First-principles data

compound & space group & system & functional & mean atomic volume [Å3/atom] & measured \\
\hline
LiLaV₂O₇ & I4̄m2 & +3% uniaxial deformation along [110] & PET-OMat-S (machine-learned potential) & 12.3 & - \\
BeTeO₄ & I4̄ & - & r²SCAN & 14.8 & - \\
Pb₂HfO₄ & I4/mmm & pressure: 4 GPa & GGA-PBE & 15.4 & - \\
antimony & Im3̄m & - & revPBE & 27.6 & Sb (R-3m): volume 29.96 Å³/atom (4 K, diffraction) \\
AuSn₂ & I4/mmm & - & GGA-PBE & 24.3 & AuSn2 (Pbca): volume 23.88 Å³/atom (diffraction) \\
PdNi₂Si₆ & I4/mmm & pressure: 4.5 GPa & PET-OMat-S (machine-learned potential) & 13.9 & - \\
ZrHf7Si8 & Pmmm & - & PET-MAD-S 1.6 (machine-learned potential) & 17.7 & - \\
BeHgZn₂Te₄ & C2 & (001)-plane biaxial strain: +0.8% & PBE+D3(BJ) & 29.1 & - \\
CoPtPdMn & Pmmm & -1.6% uniaxial deformation along [010] & GGA-PBE & 13.9 & - \\
nickel & - & - & RPBE & 11.2 & volume 10.94 Å³/atom (diffraction) \\
InAl₃As₄ & R3m & - & GFN1-xTB (tight binding) & 22.7 & - \\
strontium zirconate & Cmcm & - & rigid-ion Morse (force field) & 14.1 & SrZrO3 (Pnma): volume 13.79 Å³/atom (diffraction) \\
Mg2CdZnO4 & P3m1 & +2% biaxial strain in the (11-20) plane & PET-OMat-S (machine-learned potential) & 13.7 & - \\
HfGe₂TiO₈ & Pmm2 & - & GGA-PBEsol & 11.1 & - \\
FePt & R-3m & - & GGA-PBEsol & 13.5 & FePt (P4/mmm): volume 13.80 Å³/atom (diffraction) \\
TiMoN₂ & Cc & (100)-plane biaxial strain: -1.5% & GGA-PBEsol & 9.5 & - \\
Hf₃Ti₄N₇ & C2/m & - & PET-OMAD-S (machine-learned potential) & 10.3 & - \\
TiWCP & P6̄m2 & +0.5% uniaxial deformation along [0001] & PET-MAD-S 1.6 (machine-learned potential) & 12.4 & - \\
GeSb₂SeTe₃ & R3m & - & rev-vdW-DF2 & 29.9 & - \\
WTaN2 & P3m1 & - & PET-OMat-S (machine-learned potential) & 12.6 & - \\
In₃AlNSb₃ & Pmm2 & (001)-plane biaxial strain: -1% & PET-OMat-S (machine-learned potential) & 28.5 & - \\
MgCdW₂O₈ & P2 & +2.4% uniaxial deformation along [001] & r²SCAN & 11.9 & - \\
zinc-blende tantalum carbide & - & - & SevenNet-0 (machine-learned potential) & 14.1 & TaC (Fm-3m): volume 11.04 Å³/atom (diffraction) \\
indium & I4₁/amd & - & GGA-PBE & 28.7 & In (I4/mmm): volume 26.14 Å³/atom (diffraction) \\